intermetallic PdNiIn$_{3}$ (space group P3m1), +1.5% uniaxial strain along [11-20] | DFT (PBEsol) | mean lateral strain ε$_{lat}$ -0.466 %
orthorhombic ZnSiN2 (space group Pna21) | optB88-vdW | electron effective mass m* 0.33 m0
cubic Laves phase MgZn$_{2}$ | r2SCAN+SOC | frequency of the lowest Γ-point optical mode (negative values denote imaginary frequencies) 85.25 cm^-1
ZnCdO$_{2}$ (zinc cadmium oxide) (space group Cm), -1% biaxial strain in the (010) plane | PET-OMAD-S (machine-learned potential) | energy relative to the unstrained structure 1.133 meV per atom | avg. in-plane stress (+ = tension) -1.268 GPa
Rb$_{2}$MnCu$_{3}$F$_{10}$ (rubidium manganese copper fluoride) (space group P$\bar{1}$) | PBE+U | highest spin magnetic moment among all atomic sites 4.590 μ_B
intermetallic MnFePtNi$_{5}$ (space group Immm) | DFT (PBEsol) | magnetic moment per atom 1.20 μB/atom
Ge4S2SeTe (space group Pm), Pm order with 67% unlike pairs | DFT (r2SCAN) (remark: doubtful: it includes the strain energy of another functional's geometry) | energy relative to the Pm ordering with 22% unlike pairs -0.499 meV per atom
VCu$_{2}$Ge (vanadium copper germanide) (space group P4/mmm) | DFT-LDA | mean density of states in a window of roughly ±0.2 eV centred on E$_{F}$ 0.539 states/eV per atom | average v$_{F}$ 3.223 10⁵ m/s
CsK2 (space group P63/mmc) | DFT-LDA | lattice parameter a 8.468 angstrom | unit cell dimension c 14.26 angstrom | density 1.583 g/cm³ | nearest-neighbor distance averaged over all atoms 4.463 angstrom | min. Cs–1NN distance 4.971 angstrom | longest Cs bond length in the first coordination shell 5.334 angstrom
Ta3Nb3C2N4 (space group Cm), at 7.5 GPa | DFT (PBE) | computed electronic band gap 0.00 eV
Ge7Si (space group R3), +0.75% shear strain between [0001] and [1-100] | GFN1-xTB (tight binding) | mean density of states in a window of roughly ±0.2 eV centred on E$_{F}$ 0.143 states/eV per atom | energy relative to the unstrained structure 0.153 meV per atom | σ$_{shear}$ 0.297 GPa
CdZnS$_{2}$ (cadmium zinc sulfide) (space group P$\bar{4}$m2), +1.5% biaxial strain in the (001) plane | DFT (PBEsol) | energy relative to the unstrained structure 1.873 meV per atom | avg. in-plane stress (+ = tension) 0.996 GPa
AuRuV$_{2}$O$_{7}$ (gold ruthenium vanadium oxide) (space group C2) | DFT (PBE) | highest spin magnetic moment among all atomic sites 0.563 μ_B
Sc2AlInN4 (space group Pmm2), -0.8% biaxial strain in the (001) plane | SevenNet-l3i5 (machine-learned potential) | energy relative to the unstrained structure 1.781 meV per atom | avg. in-plane stress (+ = tension) -3.191 GPa
GeSi$_{2}$ (space group P3m1), +2% uniaxial strain along [0001] | DFT (PBEsol) | mean lateral strain ε$_{lat}$ -0.321 %
In$_{2}$Ga$_{4}$AlP$_{7}$ (indium gallium aluminum phosphide) (space group Imm2) | DFT (PBEsol) | V/N 21.6 Å3/atom
tetragonal O$_{3}$SrTi, -1% biaxial strain in the (001) plane | DFT (PBE) | lattice parameter a 5.509 angstrom | unit cell dimension c 7.963 angstrom | density 5.044 g/cm³ | nearest-neighbor distance averaged over all atoms 2.102 angstrom | min. Sr–1NN distance 2.640 angstrom | longest Sr bond length in the first coordination shell 2.939 angstrom; vs measured: unstrained O3SrTi (I4/mcm): a = 5.507, c = 7.796 Å (50 K); unstrained O3SrTi (cubic, Pm-3m): density = 5.1 g/cm³ (298 K)
intermetallic PdNi (space group P$\bar{6}$m2), +2.25% biaxial strain in the (10-10) plane, other dimensions held | SCAN | computed electronic band gap 0.00 eV
Zn$_{2}$SnO$_{4}$ (zinc tin oxide) (space group Pbam) | DFT (PBEsol) | V/N 11.6 Å3/atom
Gd2Sn2O7 (space group Fd-3m), -3% biaxial strain in the (001) plane | DFT (PBE) | magnetic moment per atom 1.27 μB/atom
intermetallic CoAg$_{2}$Al (space group P3m1), at 10 GPa | DFT-LDA (remark: doubtful) | magnetic moment per atom 0.23 μB/atom
intermetallic W$_{3}$Al$_{5}$ (space group P4/mmm) | PET-OMAD-S (machine-learned potential) | V/N 15.1 Å3/atom
RbCdSb (rubidium cadmium antimonide) (space group P4/nmm) | DFT (PBEsol) | V/N 33.2 Å3/atom
intermetallic Ni$_{3}$Al$_{4}$ (space group C2/m), +1% uniaxial strain along [001] | DFT (PBE) | V/N 14.5 Å3/atom
Ta$_{2}$WN$_{3}$ (tantalum tungsten nitride) (space group P$\bar{6}$2m) | PET-OMAD-S (machine-learned potential) (remark: without LO-TO splitting) | maximum zone-center phonon frequency (no LO-TO splitting) 702 cm^-1
C15 Co$_{2}$Ti (space group Fd$\bar{3}$m) | DFT (r2SCAN) | mean density of states in a window of roughly ±0.2 eV centred on E$_{F}$ 1.334 states/eV per atom
CN$_{6}$Ti$_{7}$ (space group R$\bar{3}$m), -3.6% uniaxial strain along [1-100], other dimensions held | DFT (PBEsol) | computed electronic band gap 0.00 eV
InSc5N6 (space group P-3m1) | MACE-MPA-0 (machine-learned potential) | V/N 11.8 Å3/atom
In$_{5}$Cl$_{9}$ (indium chloride) (space group R$\bar{3}$c), at 3 GPa | HSE06@PBE | computed minimum direct energy gap 3.295 eV
BNO$_{4}$ (space group I$\bar{4}$) | DFT (PBEsol) | frequency of the lowest Γ-point optical mode (negative values denote imaginary frequencies) 303.4 cm^-1 | direction-averaged optical dielectric constant 3.312 | direction-averaged n(0) 1.820 | birefringence (n$_{e}$ − n$_{o}$) 0.004
Ba$_{3}$ZrTi$_{2}$O$_{9}$ (barium zirconium titanium oxide) (space group P4/mmm), +1% biaxial strain in the (001) plane | DFT (PBEsol) | V/N 13.5 Å3/atom
HfMoN$_{2}$ (hafnium molybdenum nitride) (space group P$\bar{6}$m2) | MACE-MPA-0 (machine-learned potential) (remark: doubtful: it relaxed to a cell whose proportions differ from the given one's by over 8%) | frequency of the lowest Γ-point optical mode (negative values denote imaginary frequencies) -71.20 cm^-1